crystal	space group	system	theory	remark	result	expt.
tetragonal copper(I) vanadate	I-42m	-	DFT-HSE06	-	computed electronic band gap 1.82 eV	optical gap 1.17 eV (roughly, at an unstated temperature, by diffuse reflectance, on a powder)
tetragonal Tc₃Fe₂RuGe₂	P-4m2	-	DFT-r2SCAN	-	E_form -0.12 eV atom⁻¹	-
omega-phase zirconium	-	-	PBEsol, fully quasi-harmonic	-	fully quasi-harmonic average linear thermal expansivity at 300 K using the PBEsol functional 7.4 ×10⁻⁶ K⁻¹	Zr (hcp, P63/mmc): linear thermal expansion coefficient 5.78 10⁻⁶/K
tetragonal RbNb₄O₆	P4/mmm	-	DFT-r2SCAN	-	E_form -2.46 eV atom⁻¹	-
hexagonal RbHgBi	P6₃/mmc	-	r2SCAN+rVV10	-	ρ 7.14 g/cm3; decomposition energy (negative if stable) -23 meV atom⁻¹; cohesive energy of the solid 1.75 eV atom⁻¹; DOS(EF) 0.06 per eV per atom	-
cubic BaTl₂Bi	Fm-3m	wavelength: 300, thickness: 10	PBEsol, for the best-conducting or the mean polarisation	above a zero of ε1 at 1.32 eV that is too damped to count	energy of the first plasmon for the polarisation of highest conductivity or averaged over polarisations 10.21 eV	-
Ho2Zr2O7	Fd-3m	-	GW (G₀W₀@r2SCAN)	4f levels left out	computed electronic band gap 4.73 eV	-
alpha-TiNBr	Pmmn	-	DFT-HSE06	-	computed direct gap Eg^dir 1.58 eV	-
trigonal LiPd₆ZnIn₄	P-3m1	-	DFT-r2SCAN	-	bandwidth of hyperbolic dispersion 0.00 eV; chroma C* 27; CIELAB lightness 79; CIELAB red–green component 12; color coordinate b* 24; minimum plasma energy over polarizations 7.04 eV	-
rhombohedral Sr₂CoH₆I	R-3m	-	r2SCAN+rVV10	-	volume 15.1 Å3/atom	-
tetragonal Li₃In	P4/mmm	-	DFT (LDA)	-	E_form -0.26 eV atom⁻¹	-
orthorhombic NH₄BF₄	Pnma	-	DFT-HSE06	-	computed electronic band gap 10.15 eV	-